Task: estimate the r²SCAN result for the (001) face of PbMoO2 (space group C2/m, No. 12).
Answer: surface energy per unit area 0.37 J m⁻²

Task: estimate the r²SCAN result for lead metagermanate (space group R-3, No. 148).
Answer: CB to CB+1 separation ΔE at the CBM k-point 1.08 eV, minimum VB1–VB2 splitting over states near the VBM 0.17 eV, mh* along the lightest direction 1.60 m_e, highest hole effective mass in any crystal direction 4.33 m_e, energy separation between the VBM and the opposite-spin valence band edge 0.00 eV and energy separation between the highest and second-highest valence bands at the VBM k-point 0.42 eV

Q: What does r2SCAN+rVV10 give for Cd2GaBi5 (space group Cm, No. 8)?
A: The magnetization M is 0.00 μB/atom.

Task: estimate the the study of a defect in HSE06 (with r2SCAN+rVV10's lattice and size correction) result for V on Cd's site in CdAlSbS (space group R3m).
Answer: depth of the defect donor level from the conduction band edge (HSE06 hybrid functional) 0.98 eV and depth of the deepest CTL from the closest band edge (HSE06 hybrid functional) 0.11 eV

Q: What does r²SCAN give for magnetite (ferroferric oxide) (space group Fd-3m, No. 227)?
A: The magnetization M is 0.57 μB/atom.
In the lab, it shows a saturation moment per atom of 0.586 μB (approximate).

Q: What does r2SCAN+rVV10 give for Hg2Ni2OF6 (space group Fd-3m)?
A: The bulk modulus is 125 GPa.

Q: What does r²SCAN give for Ni3Si4 (space group R-3m, No. 166)?
A: The modulus of rigidity (G) is 70 GPa and the elastic modulus is 184 GPa.

Task: estimate the r2SCAN+rVV10 result for TiSe (space group P-6m2).
Answer: atomic volume 16.9 Å^3/atom
Experimentally, TiSe (P63/mmc) has a volume of 17.06 Å³/atom (diffraction).

Q: What does r²SCAN give for the (112) face of Ti6In2N (space group P4/mmm, No. 123)?
A: The surface energy per unit area is 1.74 J m⁻².

Q: What does r2SCAN+rVV10 give for Ga2TeSe2 (space group I4_1md, No. 109)?
A: The calculated Eg^dir is 2.13 eV.

Task: estimate the r²SCAN result for YZnSn (space group P63/mmc).
Answer: bulk modulus 71 GPa

Task: estimate the r²SCAN result for chalcostibite copper antimony disulfide.
Answer: bulk modulus 48 GPa
Experimentally, it has a bulk modulus of 49 GPa (single crystal, synchrotron single-crystal XRD in neon).

Task: estimate the r2SCAN+U result for thorium brannerite (ThTi2O6).
Answer: theoretical density 6.04 g/cm^3 and decomposition energy (negative if stable) 2 meV per atom
In the lab, ThTi2O6 (C2/m) shows a density of 6 g/cm³ (β, brannerite, single crystal, directly measured).

Task: estimate the r²SCAN result for Ca4ZnO5 (space group C2/m, No. 12).
Answer: theoretical density 3.94 g/cm^3, decomposition energy (negative if stable) 62 meV per atom and cohesion energy 5.23 eV atom⁻¹

Task: estimate the HSE06 result for LaMg2PN4 (space group I-42m).
Answer: calculated electronic band gap 3.75 eV

Task: estimate the r²SCAN result for β-Gd2B4O9.
Answer: theoretical density 5.87 g/cm^3, decomposition energy (negative if stable) -4 meV per atom and cohesion energy 6.96 eV atom⁻¹